{"formula": "Br1 O3 Ti1 Y1", "sg": "C2/m", "xc": "HSE", "calculated band gap Eg [eV]": 4.35}
{"formula": "YMgIn", "sg": "P63/mmc", "xc": "r²SCAN", "imaginary part of the dielectric constant due to interband transitions at 3 eV": 15, "imaginary part of the dielectric constant due to interband transitions at 5 eV": 6.1}
{"formula": "Al2 Ru2 Sc1", "sg": "P4/mbm", "xc": "r²SCAN", "remark": "elastically unstable", "elastic stiffness constant C11 [GPa]": 172, "elastic stiffness constant C12 [GPa]": 244, "elastic stiffness constant C13 [GPa]": 82.2, "elastic stiffness constant C33 [GPa]": 354, "elastic stiffness constant C44 [GPa]": 79.3, "elastic stiffness constant C66 [GPa]": 54.3}
{"formula": "K1 Li6 O6 U1", "sg": "R-3m", "xc": "r2SCAN+U", "electron DOS effective mass [m0]": 6.3, "Nc at 300 K [cm⁻³]": 4e+20, "CB1–CB2 separation within the CBM spin channel [eV]": 0.02, "energy separation to the opposite-spin conduction band minimum [eV]": 0.18, "density-of-states mass md* for holes [m0]": 20, "Nv at 300 K [cm⁻³]": 2.3e+21}
{"formula": "Ba1 F7 Nb1", "sg": "Pa-3", "xc": "r2SCAN + SOC", "spin-orbit-induced spin splitting in the valence band [meV]": 0.00, "k-linear spin-splitting coefficient of the valence band [eV Å]": 0.00, "energy separation of the spin-split conduction bands [meV]": 0.00, "spin-splitting strength α in the conduction band [eV Å]": 0.00}
{"formula": "SnSiP", "sg": "Cmcm", "xc": "r2SCAN+rVV10", "DOS(EF) (with SOC) [per eV per atom]": 0.16}
{"formula": "Pd2 Pt5 Zr1", "sg": "I4/mmm", "xc": "r²SCAN", "elastic stiffness constant C11 [GPa]": 277, "elastic stiffness constant C12 [GPa]": 208, "elastic stiffness constant C13 [GPa]": 189, "elastic stiffness constant C33 [GPa]": 291, "elastic stiffness constant C44 [GPa]": 98.5, "elastic stiffness constant C66 [GPa]": 98.9}
{"formula": "Rb2ZrF6", "sg": "Cmcm", "xc": "r²SCAN", "first-neighbor distance r(Zr–F) [Å]": 2.05, "first-neighbor distance r(Rb–F) [Å]": 2.81}
{"formula": "Br8 Cs1 Tl2 Zr1", "sg": "P2/m", "xc": "r2SCAN+rVV10", "imaginary part of the dielectric constant due to interband transitions at 0.5 eV": 0.00, "imaginary part of the dielectric constant due to interband transitions at 0.75 eV": 0.01, "imaginary part of the dielectric constant due to interband transitions at 1 eV": 0.07, "imaginary part of the dielectric constant due to interband transitions at 1.25 eV": 0.09, "imaginary part of the dielectric constant due to interband transitions at 1.5 eV": 0.14, "imaginary part of the dielectric constant due to interband transitions at 2 eV": 0.08}
{"formula": "Cu1 H5 Li4", "sg": "R-3m", "xc": "r2SCAN shifted to the HSE06 gap", "calculated offset of the absorption onset above the band gap [eV]": 0.00, "direct absorption onset at α = 10 μm⁻¹ [eV]": 2.07, "direct-transition absorption coefficient α(589 nm) [per μm]": 12, "photovoltaic efficiency limit of a 0.5 μm film from direct optical transitions [%]": 22.9}
{"formula": "Fe2NiRuP2", "sg": "Pmc21", "case": "99Ru Mössbauer spectrum", "xc": "r²SCAN", "ruthenium isomer shift referenced to metallic ruthenium [mm/s]": -0.65, "Mössbauer quadrupole coupling of ruthenium [mm/s]": 0.18, "Ru-site Vzz [×10²¹ V/m²]": 2.32, "EFG asymmetry parameter η at the Ru site": 0.73}
{"formula": "Cd2 O6 Sb1 Tl3", "sg": "C2/m", "xc": "r²SCAN", "calculated band gap Eg [eV]": 1.04}
{"formula": "Mg7Au2", "sg": "P-3m1", "xc": "r²SCAN", "imaginary part of the dielectric constant due to interband transitions at 3 eV": 6.1, "imaginary part of the dielectric constant due to interband transitions at 5 eV": 1.8}
{"formula": "Au1 Pd1 Si2 Sr1", "sg": "I-4m2", "xc": "r²SCAN", "Sr 4d partial density of states at the Fermi level per eV per Sr atom": 0.42, "Pd 4d partial density of states at the Fermi level per eV per Pd atom": 0.32, "Au 5d partial density of states at the Fermi level per eV per Au atom": 0.14, "Si 3p partial density of states at the Fermi level per eV per Si atom": 0.44}
{"formula": "Mg5Pt3", "sg": "I4/mcm", "xc": "r²SCAN", "closest Mg–Mg contact distance [Å]": 2.66, "closest Pt–Pt contact distance [Å]": 2.66, "first-neighbor distance r(Mg–Pt) [Å]": 2.69}
{"formula": "F1 O3 Rb1 S1", "sg": "Pnma", "xc": "r²SCAN", "effective hole mass parallel to a [m0]": 8.3, "hole effective mass along the b axis [m0]": 29}
{"formula": "AuVO4", "sg": "Cc", "xc": "r2SCAN+rVV10", "V-site Vzz [×10²¹ V/m²]": 6.12, "EFG asymmetry parameter η at the V site": 0.42, "unsigned quadrupole coupling constant (QCC) of V [MHz]": 7.70, "maximum vanadium nuclear quadrupole resonance (NQR) frequency [MHz]": 1.62}
{"formula": "Ca2AgSb", "sg": "P4/mmm", "xc": "r2SCAN+rVV10", "optical absorption per unit volume of a small spherical particle in water between 400 and 700 nm [μm²/μm³]": 22, "optical absorption per unit volume of a small spherical particle in water between 700 and 1350 nm [μm²/μm³]": 6.4}
{"formula": "C2H6N4S", "sg": "P-1", "xc": "r2SCAN+rVV10", "energy offset between the first and second valence bands [eV]": 0.00}
{"formula": "Ba1 H2 S2", "sg": "Pnma", "xc": "r2SCAN + SOC", "spin-orbit-induced spin splitting in the valence band [meV]": 0.00, "k-linear spin-splitting coefficient of the valence band [eV Å]": 0.00, "energy separation of the spin-split conduction bands [meV]": 0.00, "spin-splitting strength α in the conduction band [eV Å]": 0.00}
{"formula": "Ca2 O6 Rh1 V1", "sg": "P2_1/c", "xc": "r²SCAN", "energy above the convex hull [meV per atom]": 62, "cohesive energy of the solid [eV/atom]": 5.65, "mass per unit volume [g/cc]": 5.03}
{"formula": "Cu1 P1 Zr4", "sg": "P4/mcc", "xc": "r²SCAN", "unsigned quadrupole coupling constant (QCC) of Cu [MHz]": 16.3, "maximum copper nuclear quadrupole resonance (NQR) frequency [MHz]": 8.14, "P-site Vzz [×10²¹ V/m²]": 7.88, "EFG asymmetry parameter η at the P site": 0.00}
{"formula": "Ag1 B2 Br8 Rb1", "sg": "R-3", "xc": "r2SCAN+rVV10", "first-neighbor distance r(B–Br) [Å]": 2.01, "first-neighbor distance r(Ag–Br) [Å]": 2.87, "first-neighbor distance r(Rb–Br) [Å]": 3.63}
{"formula": "gamma-Hf(H2PO4)(PO4)·2H2O", "xc": "r2SCAN+rVV10", "cell volume per atom [A^3/atom]": 11.1, "measured": "volume = 11.38 Å³/atom (diffraction)"}
{"formula": "Al1 Bi3 Mo2 O12", "sg": "C2/c", "xc": "r2SCAN shifted to the HSE06 gap", "direct absorption onset at α = 1 μm⁻¹ [eV]": 3.83, "calculated offset of the absorption onset above the band gap [eV]": 0.04, "direct absorption onset at α = 10 μm⁻¹ [eV]": 3.88, "direct-transition absorption coefficient α(589 nm) [per μm]": 0.00, "photovoltaic efficiency limit of a 0.5 μm film from direct optical transitions [%]": 0.2}
{"formula": "Ga1 Mn4 Ti1", "sg": "C2/m", "xc": "r²SCAN", "first-neighbor distance r(Mn–Ga) [Å]": 2.64, "closest Mn–Mn contact distance [Å]": 2.64, "first-neighbor distance r(Ti–Ga) [Å]": 2.72}
{"formula": "Eu1 K1 S4 Si1", "sg": "P2_1/m", "xc": "r²SCAN", "plasma frequency [eV]": 1.14, "Fermi velocity vF (rms) [×10⁵ m/s]": 1.29, "interconnect figure of merit ρλ [×10⁻¹⁶ Ω m²]": 69.0, "minimum plasma energy ħω_p [eV]": 0.23, "maximum Drude plasma frequency [eV]": 1.89, "resistivity scaling figure of merit ρλ for the best axis [×10⁻¹⁶ Ω m²]": 30.1}
{"formula": "Al3 Cu2 Hf2 Ni1 Ti1", "sg": "Amm2", "xc": "r²SCAN", "DOS(EF) (with SOC) [per eV per atom]": 0.42, "atomisation energy per atom including spin-orbit effects [eV/atom]": 4.92}
{"formula": "BaV2As2", "sg": "I4/mmm", "xc": "r²SCAN", "G [GPa]": 36.0, "Young's modulus (Y) [GPa]": 90.3, "Poisson's coefficient ν": 0.26, "mass per unit volume [g/cc]": 5.81, "bulk modulus of elasticity [GPa]": 61.3, "universal anisotropy index A^U": 0.14}
{"formula": "Al2 Ba1 Pd5", "sg": "Immm", "xc": "r²SCAN", "cell volume per atom [A^3/atom]": 18.5}
{"formula": "Ca2 Ge1 Pt1 Si2", "sg": "Fmmm", "xc": "r²SCAN", "cell volume per atom [A^3/atom]": 21.2}
{"formula": "K2 Sn1 Sr1 Te4", "sg": "I-42m", "xc": "r2SCAN+rVV10", "⟨V_Bader⟩(K) [Å3]": 21.9, "⟨V_Bader⟩(Sr) [Å3]": 22.2, "⟨V_Bader⟩(Sn) [Å3]": 24.5, "⟨V_Bader⟩(Te) [Å3]": 48.9}